{"formula": "orthorhombic InAl₅PAs₅", "sg": "Pmm2", "case": "P = 4 GPa", "xc": "PET-OMAD-S (machine-learned potential)", "volume [Å³/atom]": 22.1}
{"formula": "NbTe4", "sg": "P4/mcc", "xc": "PET-MAD-S 1.6 (machine-learned potential)", "volume [Å³/atom]": 30.4, "expt.": "volume 27.67 Å³/atom (diffraction)"}